First-principles data

compound & symmetry & system & lab value & method & remark & result \\
\hline
HfCoGe$_2$Si$_2$ & R3m & - & - & PBEsol & - & ΔE$_f$ -0.37 eV atom⁻¹ \\
ZrSnO$_4$ & I$\bar{4}$m2 & biaxial ε$_∥$ = +0.8%, (001) plane & - & B3PW91 & - & theoretical bandgap 5.10 eV \\
Si$_5$C$_3$Ge$_2$ & I$\bar{4}$m2 & - & - & r²SCAN & - & average volume per atom 13.9 Å³ per atom \\
Ca$_4$Cl$_3$FAt$_4$ & I$\bar{4}$2m & - & - & mBEEF & - & directional harmonic mean hole mass ⟨1/m$_h$*⟩⁻¹ 1.942 m_e \\
ordered Rb$_{0.5}$Cs$_{0.5}$O$_3$ & Cmmm & - & - & HSE03 & - & theoretical bandgap 0.00 eV \\
rhombohedral Sb$_2$Te$_3$ & R$\bar{3}$m & - & highest zone-centre phonon = 165 cm⁻¹ (rhombohedral, Raman spectroscopy) & r²SCAN+D3(BJ) & without LO-TO splitting & highest optical phonon frequency at Γ 174 cm⁻¹ \\
In2Al3N5 & R-3m & +2% uniaxial strain along [11-20] & - & PBEsol & without LO-TO splitting & highest optical phonon frequency at Γ 709 cm⁻¹ \\
CaCu$_2$Au$_3$ & P6/mmm & - & - & r²SCAN & - & N(E) within ~0.2 eV of E$_F$ 0.385 states/eV per atom; intraband plasma frequency ω$_p$ (isotropic average) 6.112 eV; ħω_p,ab 5.471 eV; ħω_p,c 7.224 eV; bulk resistivity × MFP, directional mean 11.39 10⁻¹⁶ Ω m²; resistivity–mean free path product in the basal plane 13.17 10⁻¹⁶ Ω m² \\
ordered Ge$_{0.625}$Si$_{0.375}$ & P$\bar{4}$3m & - & - & PBEsol & - & average volume per atom 21.6 Å³ per atom \\
VMn$_2$Cd & Cmmm & - & - & r²SCAN & doubtful & net magnetic moment μ 1.23 μB per atom \\
Au$_2$AgIn$_2$Sn & P$\bar{4}$m2 & under biaxial strain of -2.25% in the (001) plane, other dimensions fixed & - & HSE12s & doubtful & strain-induced change in total energy 13.33 meV per atom \\
LaS$_2$ & C2/m & - & - & r²SCAN & without LO-TO splitting & highest optical phonon frequency at Γ 445 cm⁻¹ \\
Li$_2$CsAsBr$_6$ & R$\bar{3}$, #148 & - & - & r²SCAN & without LO-TO splitting & highest optical phonon frequency at Γ 284 cm⁻¹ \\
Ti$_4$LiCu & Cmmm & - & - & MACE-MPA-0 (machine-learned potential) & - & average volume per atom 15.7 Å³ per atom \\
In2Al2P3As & R3m & +1% uniaxial strain along [0001] & - & PBEsol & - & strain-induced change in total energy 0.875 meV per atom; axial stress under uniaxial loading (tensile positive) 1.202 GPa \\
KRbLi2Te2 & P4mm & - & - & PET-OMAD-S (machine-learned potential) & - & average volume per atom 30.3 Å³ per atom \\
AuCu$_2$SbS$_4$ & I$\bar{4}$2m & - & - & r²SCAN+SOC & - & N(E) within ~0.2 eV of E$_F$ 0.092 states/eV per atom \\
Rb2LiIrI6 & P-3m1 & at 4 GPa & - & HSE06 & - & (V − V$_0$)/V$_0$ -21.07 % \\
Zr$_5$Ru$_3$ & P4/mmm & - & - & r²SCAN & - & lowest optical phonon frequency at Γ (imaginary shown as negative) 62.29 cm⁻¹ \\
Hg$_6$SeS$_5$ & P1 & - & - & GW (G0W0 from r²SCAN) & - & theoretical bandgap 2.27 eV \\
FrLuTe$_2$ & P6$_3$/mmc & - & - & PET-MAD-S 1.6 (machine-learned potential) & - & K$_0$ 27 GPa \\
ordered TiPdGe$_{0.5}$Si$_{0.5}$ & R3m & biaxial ε$_∥$ = +2.4%, (0001) plane & - & HSE06 & - & theoretical E$_g$ (direct) 1.540 eV \\
CaPdGe & P6$_3$/mmc & - & - & r²SCAN & - & average volume per atom 20.9 Å³ per atom \\
SrPd & R$\bar{3}$m & - & - & vdW-DF-C09 & - & average volume per atom 31.5 Å³ per atom \\